r²SCAN+U run on MoTeO6 in P21/c finished: calculated least direct gap = 2.12 eV
HSE06 run on scandium orthoborate in C2/c finished: calculated least direct gap = 6.29 eV
r²SCAN run on Fr2Si4O9 in P63/m finished: calculated least direct gap = 5.79 eV
HSE06 run on alpha-manganous sulfide in Fm-3m finished: calculated least direct gap = 3.46 eV
r²SCAN+rVV10 run on magnesium thioaluminate in R-3m finished: calculated least direct gap = 2.74 eV [measured: MgAl2S4 (Pnma): optical gap 4.33 eV (at 13 K, by optical absorption, on a single crystal)]
HSE06 run on indium monobromide in Fm-3m finished: calculated least direct gap = 1.95 eV, calculated band gap with spin-orbit coupling = 1.92 eV, density = 4.29 g/cm³, energy above competing phases = 26 meV/atom [measured: InBr (Cmcm): smallest direct gap 2.33 eV (2 K, polarised reflection), band gap 2.13 eV (an indirect exciton gap, at 2 K, by wavelength-modulated absorption, on a single crystal); InBr (orthorhombic, Cmcm): density 4.96 g/cm³]
HSE06 run on MgCd2O3 in P-3m1 finished: calculated least direct gap = 1.70 eV, calculated band gap with spin-orbit coupling = 1.69 eV
HSE06 run on Ta4Sr3O13 in P21 finished: calculated least direct gap = 4.45 eV
HSE06 run on Be2MgTe2Se in P3m1 finished: calculated least direct gap = 3.11 eV, calculated band gap with spin-orbit coupling = 2.78 eV
HSE06 run on PdSr2O3 in Immm finished: calculated least direct gap = 2.31 eV, calculated band gap with spin-orbit coupling = 2.04 eV
HSE06 run on Al2RbCsTe4 in C2/c finished: calculated least direct gap = 2.83 eV, calculated band gap with spin-orbit coupling = 2.78 eV
HSE06 run on SnCdRb2Te4 in I-42m finished: calculated least direct gap = 1.83 eV, calculated band gap with spin-orbit coupling = 1.27 eV
r²SCAN+rVV10 run on Mg3Ag2Te4 in P-43m finished: calculated least direct gap = 1.36 eV
HSE06 run on Mg2HgSe2 in P3c1 finished: calculated least direct gap = 1.13 eV, calculated band gap with spin-orbit coupling = 1.05 eV
HSE06 run on strontium sulphate in I41/amd finished: calculated least direct gap = 7.59 eV, density = 3.58 g/cm³, energy above competing phases = 39 meV/atom [measured: SrSO4 (celestite, Pnma): density 3.9 g/cm³ (given as specific gravity)]
r²SCANh run on TiCuLaBaO6 in P4/mmm finished: calculated least direct gap = 1.43 eV, density = 6.63 g/cm³, energy above competing phases = 20 meV/atom
HSE06 run on Ni2Lu2O7 in Fd-3m finished: calculated least direct gap = 1.86 eV
HSE06 run on beta-stannous selenide finished: calculated least direct gap = 0.72 eV [measured: SnSe (orthorhombic layered, Pnma): smallest direct gap 1.06 eV (single crystal, 300 K, spectroscopic ellipsometry)]
HSE06 run on Ru3MnTl4O14 in R-3m finished: calculated least direct gap = 1.07 eV
HSE06 run on CrSi11O25 in C2 finished: calculated least direct gap = 4.25 eV
HSE06 run on Fe2TaAl in I4/mmm finished: calculated least direct gap = 1.76 eV, calculated band gap with spin-orbit coupling = 1.44 eV
HSE06 run on ZnMg2O3 in Immm finished: calculated least direct gap = 5.40 eV
HSE06 run on KBeAs in P4/nmm finished: calculated least direct gap = 1.73 eV, calculated band gap with spin-orbit coupling = 1.58 eV
HSE06 run on Nd2O2(CO3) in Cmcm (remark: 4f levels left out) finished: calculated least direct gap = 5.54 eV